Calculated properties

| crystal | symmetry | case | method | remark | calculated direct band gap [eV] | expt. |
|---|---|---|---|---|---|---|
| GeO₈Ti₃ | No. 65 | on the lattice of Sn3GeO8 | HSE06 | - | 2.784 | - |
| tetragonal AuCsI₃ | No. 139 | - | HSE06@PBE | - | 1.155 | band gap = 1.06 eV (powder, optical absorption edge) |
| AlO₄Sb | No. 152 | +3% biaxial strain in the (0001) plane, other dimensions held | HSE06@PBE | - | 4.471 | - |
| InSe | - | two-dimensional crystal | HSE06@PBE | - | 2.168 | - |
| Ge₂SbTe₅Y | No. 156 | +2.4% uniaxial strain along [0001] | LDA (VWN) | - | 0.646 | - |
| Cs₂F₃GaI₃Tl | No. 160 | - | LAK | - | 1.600 | - |
| MoSe₄W | No. 187 | +0.75% biaxial strain in the (0001) plane | PBE+D3(BJ) | - | 1.255 | unstrained MoSe4W (alloy, P63/mmc): smallest direct gap = 1.6 eV (80 K, reflectance) |
| MgCr2O4 | I41/amd | +3% biaxial strain in the (001) plane | r2SCAN | - | 2.412 | MgCr2O4 (Fd-3m): band gap = 3.47 eV (nanostructure, UV-vis absorbance) |
| AlGaIn₂O₆ | No. 146 | - | B3LYP | - | 4.353 | - |
| As₂Sb₂SeTe₅ | No. 6 | +1% biaxial strain in the (001) plane | HSE06@PBE | doubtful: the step to a band edge, which was taken from another method's bands, may not hold here | 0.306 | - |
| wurtzite AlSb | - | +1.5% shear strain between [11-20] and [0001] | HSE06@PBE | - | 1.500 | unstrained AlSb (phase not stated): smallest direct gap = 2.3 eV (298 K, at zone centre) |
| Ag₂Li₇N₃ | No. 166 | - | HSE06 | - | 2.171 | - |
| Bi₂PbTe₄ | - | two-dimensional crystal | vdW-DF2 | - | 1.133 | - |
| GaCl2 | Pnna | - | HSE06@PBE | - | 4.585 | - |
| O₆Pb₂SnTi | No. 25 | - | r2SCAN+rVV10 | - | 2.336 | - |
| F₄LiSc | No. 166 | on the lattice of LiGaF4 | LDA | - | 5.732 | - |
| HfSe₄Zr | No. 164 | +2% biaxial strain in the (0001) plane | HSE06 | - | 1.571 | - |
| In₂SSe | No. 6 | -2% uniaxial strain along [100] | HSE06@PBE | - | 1.301 | - |
| Ge₂N₄Si | No. 6 | +1% uniaxial strain along [010] | HSE06 | - | 4.727 | - |
| Al₂BN₃ | No. 71 | - | PBE+D3(BJ) | - | 3.437 | - |
| AlAs₂Ga | No. 8 | - | r2SCAN | - | 1.566 | - |
| HfO₈Si₃ | No. 65 | - | GW (G0W0@PBEsol) | - | 5.604 | - |
| cubic FLaO | No. 216 | - | GW (G0W0@PBE) | - | 7.255 | - |
| hexagonal MoTe₂ | - | - | GW (G0W0@LDA) | - | 1.254 | smallest direct gap = 1.03 eV (room-temperature photoluminescence) |